Compound, Symmetry, Case, Functional, Remark, Highest-frequency Γ mode without LO–TO splitting [cm-1], experiment
CsAlSe3, Cc, +0.8% biaxial strain in the (001) plane, PET-OMAD-S (machine-learned potential), without LO-TO splitting, 393, -
RbK2TlI4, P2/m, -, HSE, without LO-TO splitting, 110, -
Be₄SO₃, "Amm2, no. 38", -2% (001) biaxial strain, r²SCAN, without LO-TO splitting, 932, -
CoTlCl₃, "P6₃/mmc, no. 194", "-2.4% biaxial strain in (101̄0), no Poisson relaxation", r²SCAN, "doubtful: the cells may be in different spin or electronic states, so their differences needn't come from the stated change; without LO-TO splitting", 301, -
SnZnCu₂S₃Se, "P1, no. 1", +1% uniaxial deformation along [010], PET-OMAD-S+D3(BJ) (machine-learned potential), without LO-TO splitting, 341, -
Ca₄P₂ClBr, "P2/m, no. 10", -, GGA-PBEsol, without LO-TO splitting, 299, -
Zr4SiGe, Imma, -, PET-OMat-S (machine-learned potential), without LO-TO splitting, 310, -
PdTiZr, "P4/nmm, no. 129", +1.6% (001) biaxial strain, EAM (force field), doubtful: it relaxed to a cell whose proportions differ from the given one's by over 8%; without LO-TO splitting, 234, -
LaYCuZn, F-43m, -, AM05, without LO-TO splitting, 147, -
MgBe₃SeTe₃, "R3m, no. 160", "-2.4% [0001] uniaxial strain, lateral dimensions fixed", GFN1-xTB (tight binding), without LO-TO splitting, 677, -
InCuPd₄, "P3m1, no. 156", -, SevenNet-0 (machine-learned potential), without LO-TO splitting, 204, -
Al₃Cu₃NbTa, "P4mm, no. 99", -3% (001) biaxial strain, r²SCAN, without LO-TO splitting, 395, -
CuAuSn8, C222, -, SevenNet-l3i5 (machine-learned potential), without LO-TO splitting, 132, -
Zn₂CdMgS₄, "P4̄2m, no. 111", -, LDA, without LO-TO splitting, 374, -
RhMo, "P2/m, no. 10", keeping the NbRh lattice, r²SCAN, without LO-TO splitting, 192, -
CuAl2-type NiTa₂, -, -2% (100) biaxial strain, EAM (force field), without LO-TO splitting, 320, -
Sn₃S₄Se₂, "C2/m, no. 12", -4.5% uniaxial deformation along [010], HSE06+D3(BJ), without LO-TO splitting, 352, -
Pd₄Ba₄Te₃Se, "Imm2, no. 44", "+3% biaxial strain in (010), no Poisson relaxation", GGA-PBEsol, without LO-TO splitting, 139, -
Al₂AuNb, "P4/mmm, no. 123", "+2% biaxial strain in (100), no Poisson relaxation", PET-OMat-S (machine-learned potential), without LO-TO splitting, 293, -
BiZnBr, "Cmcm, no. 63", keeping the ZnBiI lattice, rVV10, without LO-TO splitting, 166, -
FeBiB₂O₆, "R3̄, no. 148", -, r²SCAN, not the ground state; without LO-TO splitting, 1231, -
CsKH2I4, I422, -, HSE, without LO-TO splitting, 682, -
alpha-SnWO₄, -, "+2.25% biaxial strain in (100), no Poisson relaxation", GGA-PBEsol, without LO-TO splitting, 944, "unstrained SnWO4 (Pnna): highest zone-centre phonon 778 cm⁻¹ (powder, micro-Raman spectroscopy)"
Rb3TlCl4, I4/mmm, "+3% biaxial strain in the (100) plane, other dimensions held", r²SCAN, without LO-TO splitting, 131, -